## KAg2 [P63/mmc]
r²SCAN results
energy of the lowest plasmon mode: 3.99 eV
width of the transparency window above the plasmon: 0.00 eV

## orthorhombic La2TiO5, Nb substitutional on Ti, in the growth that favours it most
r2SCAN with HSE06 band edges results
defect formation enthalpy with the Fermi energy at midgap: -1.03 eV

## CaMn6As4 [P-6m2, No. 187]
r2SCAN + spin-orbit coupling results
anisotropy constant K: -0.023 MJ/m³
magnetocrystalline anisotropy energy: -0.0045 meV per magnetic atom

## CaWO4 [P2/c, No. 13]
r²SCAN results
band-gap shift per unit pressure: -48.2 meV/GPa
calculated dE_g/d ln V: 3.04 eV
calculated hydrostatic deformation potential of the lowest direct gap (dE/d ln V): 2.15 eV
experiment: CaWO4 (scheelite, I41/a): pressure slope of the gap -2.1 meV/GPa (direct gap)

## CeHf2MoO8 [Cmmm, No. 65]
r2SCAN+U shifted to the HSE06 gap results
direct absorption coefficient at 589 nm: 17 per μm

## Cu3ZnF8 [P1, No. 1]
r2SCAN shifted to the HSE06 gap results
calculated E_onset − Eg: 0.06 eV

## ScOsGe [P-62m, No. 189]
r²SCAN results
zz component of the Os electric-field-gradient tensor in its principal axis system: 23.4 ×10²¹ V/m²
ηQ(Os): 0.33

## AgMg2InSe4 [Cm, No. 8]
GW (G0W0 from r2SCAN) results
calculated lowest direct bandgap: 1.57 eV
calculated E_gap with SO coupling: 1.56 eV
calculated SOC-corrected minimum direct gap: 1.56 eV

## C15 MgCu2
PBEsol results
longitudinal sound velocity: 5.20 km/s
transverse sound speed cT: 2.68 km/s
T_Debye: 370 K
experiment: Debye temperature 336 K (C15, from elastic constants)

## Mg2VCl6 [C2/m, No. 12]
r2SCAN + spin-orbit coupling results
V orbital moment for magnetization along [−0.41 0.01 1]: -0.022 μ_B
V orbital moment for magnetization along [0.49 −0.01 1]: -0.022 μ_B

## MgPdPtZn [I-4m2, No. 119]
r²SCAN results
zz component of the Pt electric-field-gradient tensor in its principal axis system: 15.8 ×10²¹ V/m²
ηQ(Pt): 0.00

## m-LaVO4, on the r2SCAN structure
G0W0 from HSE06 results
calculated band gap Eg: 5.86 eV
experiment: band gap 3.4 eV (monoclinic monazite, powder, 300 K, diffuse reflectance)

## BiScTe3 [R3m]
r2SCAN + spin-orbit coupling results
remark: The undoped crystal's own electrons and holes change the coefficient by 10 μV/K or more up to 10¹⁹ per cm³ at 300 K, up to 10¹⁹ at 600 K and up to 10²⁰ at 900 K, and the second set's often at heavier doping and lower temperature too. Those values hang on the gap, and on giving electrons and holes the same relaxation time. r2SCAN usually makes a gap too narrow. HSE06 gives these bands a gap of 0.02 eV
Seebeck coefficient along a at zero doping and T = 300 K: -18 μV/K
Seebeck coefficient along a at zero doping and T = 600 K: -7 μV/K

## C2/m BiSe2(100) on F-43m BAs(110)
r2SCAN+rVV10 with HSE06 band edges results
valence band discontinuity ΔEv (positive if higher in BiSe2): 0.04 eV
conduction band discontinuity ΔEc (positive if higher in BiSe2): -1.01 eV

## BaCa2Ag2 [I4/mmm, No. 139]
r²SCAN results
Ba 5d partial density of states at the Fermi level per eV per Ba atom: 0.63
Ca 3d partial density of states at the Fermi level per eV per Ca atom: 0.43
Ag 4d partial density of states at the Fermi level per eV per Ag atom: 0.023

## MnCrTiO6 [P42nm, No. 102]
r2SCAN + spin-orbit coupling results
μ_orb of Mn (spins ∥ c): -0.014 μ_B
manganese orbital moment m_orb for S ∥ a: -0.014 μ_B
chromium orbital moment m_orb for S ∥ a: -0.027 μ_B

## rock-salt YSb [Fm-3m]
vdW-DF3-opt2 results
modulus of elasticity in shear (isotropic): 38.5 GPa
Young's modulus (isotropic average): 96.2 GPa
orientation-averaged Poisson's ratio: 0.250
elastic tensor component C12: 15.9 GPa
elastic tensor component C13: 15.9 GPa

## BaCoP [P4/nmm]
r2SCAN + spin-orbit coupling results
μ_orb of Co (spins ∥ c): 0.012 μ_B

## CaPtSb [Pnma, No. 62]
r²SCAN results
zz component of the Pt electric-field-gradient tensor in its principal axis system: 11.8 ×10²¹ V/m²
ηQ(Pt): 0.15

## SrLaZn [I4mm]
r²SCAN results
plasma frequency ωp: 2.09 eV
root mean square (RMS) electron velocity on the Fermi surface: 2.87 ×10⁵ m/s
product of resistivity and mean free path: 33.1 ×10⁻¹⁶ Ω m²
minimum plasma frequency: 0.71 eV
largest principal plasma frequency: 2.52 eV
ρλ along the most favorable axis: 23.2 ×10⁻¹⁶ Ω m²

## Sc2Mg2Ag2AuTl [P-4m2]
r²SCAN results
zz component of the Tl electric-field-gradient tensor in its principal axis system: 0.48 ×10²¹ V/m²

## V4Cr3Ru2 [P-3m1, No. 164]
r2SCAN + spin-orbit coupling results
μ_orb of Ru (spins ∥ c): 0.024 μ_B
ruthenium orbital moment m_orb for S ∥ a: 0.024 μ_B

## La2FeRu3 [R-3m]
r2SCAN + spin-orbit coupling results
μ_orb of La (spins ∥ c): -0.007 μ_B
μ_orb of Ru (spins ∥ c): 0.046 μ_B
ruthenium orbital moment m_orb for S ∥ a: 0.038 μ_B

## SrS2 [I4/mcm, No. 140]
r2SCAN + spin-orbit coupling results
Seebeck coefficient along a at zero doping and T = 900 K: -5 μV/K